First-principles data

L12 AuCu3 (111) (space group Pm-3m), film 6.4 angstroms in thickness by GGA-PBEsol (remark: doubtful) => density of states within about 0.2 eV of the Fermi level 0.511 states/eV per atom
ordered W0.25Mo0.75SSe (space group P3m1), substitutional Cr on the Mo site (site 1 of 3), on 1 of 9 sublattice sites by PET-OMat-S+D3(BJ) (machine-learned potential) => substitution energy 0.55 eV
AgInSeTe (space group I2_12_12_1), neutral In self-interstitial, 32-atom simulation cell by GGA-PBE => largest shift of a host atom 1.466 Å
PbGe2Si9C12 (space group P3m1) by PET-MAD-S 1.6 (machine-learned potential) => shear modulus (Hill average) 159.3 GPa, Young's modulus (Hill average) 377.4 GPa, highest zone-centre vibration of the computed cell 857.5 cm⁻¹, energy of mixing from PbSi3C4 and GeSi3C4 in the P-43m structure 4.307 meV/atom, Poisson's ratio (Hill average) 0.185, longitudinal speed of sound in a polycrystal 9.430 km/s
eta-AuSn4 (001) (space group Ccce), film 10.0 angstroms in thickness by GGA-PBE => surface energy 0.41 J/m2
BaSi6N8 (space group Imm2), substitutional S on the N site (site 3 of 3), on 1 of 16 sublattice sites by GGA-PBE => lattice constant a 8.058 Å, lattice constant b 9.542 Å, lattice constant c 4.937 Å, mean distance from the doped site to its 2 nearest neighbours 2.127 Å, change in volume per atom 2.638 %
CrGeTe2 (10-10) (space group P-3m1), film 7.2 angstroms in thickness by LDA => work function 4.54 eV
alpha-AlF3 (space group R-3c), Ga substituting for Al, 1 in 8 by r²SCAN (remark: doubtful) => substitution energy 4.12 eV
CoNiGeSi (space group Pmc21), (010) surface, 5.7 Å film by LDA => density of states within about 0.2 eV of the Fermi level 0.436 states/eV per atom
ordered As2S1.5Se1.5 (space group Cm), two-dimensional (2D) nanosheet, layer number N = 1 by PBEsol+D3(BJ) (remark: doubtful) => electron affinity 4.36 eV
niobium-tin, (111) thin film, ca. 7 Å thick, outermost tin exchanged for gold by GGA-PBE => work function 4.67 eV
omega-phase titanium (11-20), film 6.8 angstroms in thickness by GGA-PBEsol => work function 4.46 eV [experiment: Ti (P63/mmc): work function = 4.1 eV (photoelectric)]
GaAlO3 (0001) (space group R-3), film 8.9 angstroms in thickness by GGA-PBE => calculated band gap 3.45 eV [experiment: GaAlO3 (alloy, R-3c): band gap = 6.45 eV (film, XPS energy-loss onset)]
Hf2ZrS4Se2 (space group C2/m), two-dimensional (2D) nanosheet, 2-layer slab by r²SCAN (remark: doubtful) => electron effective mass 0.48 m_e
monoclinic hafnium oxide, substitutional Cu on the Hf site, 25% Cu doping by GGA-PBEsol => net spin moment of the cell 1 μB, largest spin moment on one atom 0.344 μB
SnGe2O6 (space group C2) by GGA-PBE => bulk modulus 30 GPa
silicon (space group I4_1/amd), neutral F interstitial defect, -0.8% biaxial strain in the (001) plane, 32-atom supercell by r²SCAN => calculated widest gap near the Fermi level 0.566 eV, calculated gap between filled and empty levels 0.000 eV [experiment: undoped Si (Fd-3m): band gap = 1.1 eV (bulk)]
tetragonal scheelite bismuth vanadate (001), film 8.7 angstroms in thickness by r²SCAN => ionization potential 7.47 eV
SiH (space group P-3m1), sheet, 1 layer by r2SCAN+D3(BJ) => formation energy 0.08 eV/atom
tungsten mononitride (space group P6_3/mmc), substitutional Ta on the W site (site 2 of 2), on 1 of 16 sublattice sites by r²SCAN => lattice constant a 2.842 Å, lattice constant c 11.61 Å, mean distance from the doped site to its 6 nearest neighbours 2.249 Å, change in volume per atom 0.385 %
NiCuAl2 (space group P4/mmm), (110) surface, 4.1 Å film by GGA-PBE => work function 4.68 eV
ordered Ga0.5Al0.5P (space group R3m), substitutional Sn on the P site (next to 3 Al and 1 Ga), in-plane biaxial strain of +4.5%, (0001) orientation (pseudocubic {111}), 1-in-14 substitution by GGA-PBEsol => net spin moment of the cell 0.924 μB, largest spin moment on one atom 0.167 μB
ordered YTa0.5Nb0.5O4 (space group C2) by LDA (remark: doubtful: it includes the strain energy of another functional's geometry) => energy of mixing from YNbO4 and YTaO4 in the C2/c structure -0.102 meV/atom
SrMgHfTiO6 (space group Pmm2) by SevenNet-l3i5 (machine-learned potential) => shear modulus (Hill average) 45.01 GPa, Young's modulus (Hill average) 115.1 GPa, highest zone-centre vibration of the computed cell 779.6 cm⁻¹
ordered In0.6Ga0.4P0.4As0.6 (space group Imm2) by PET-OMat-S (machine-learned potential) => bulk modulus 56 GPa
Heusler MnRh2Ge (110), film 4.3 angstroms in thickness by r²SCAN (remark: doubtful: it includes the strain energy of another functional's geometry) => surface energy 1.56 J/m2
ε-dititanium nitride (space group P4_2/mnm), neutral missing N atom, in the nitrogen-rich limit, using a cell of 24 atoms by GGA-PBEsol => formation energy 4.79 eV
B2SbAs (space group R3m), substitutional Ge on the B site (next to 3 As and 1 Sb), on 1 of 16 sublattice sites by LDA => calculated gap between filled and empty levels 0.000 eV
epsilon-indium monoselenide, two-dimensional (2D) nanosheet, layer number N = 1 by PBE+D3(BJ) => calculated smallest direct gap 1.696 eV [experiment: InSe (P-6m2): optical gap = 1.9 eV (film, 2 layers, 300 K, photoluminescence)]
wurtzite gallium antimonide (11-20) (space group P6_3mc), film 12.9 angstroms in thickness by GGA-PBEsol => ionization potential 4.65 eV [experiment: GaSb (F-43m): ionisation energy = 4.8 eV (photoemission threshold)]
ordered CdS0.6Se0.4 (11-20) (space group R3m), film 4.3 angstroms in thickness by GGA-PBE => electron affinity 3.89 eV
TiNb2TaSi4 (space group Pmm2), neutral missing Ti atom, 32 atoms per supercell, pure elements as reference by GGA-PBE (remark: doubtful: it includes the strain energy of another functional's geometry) => formation energy 1.97 eV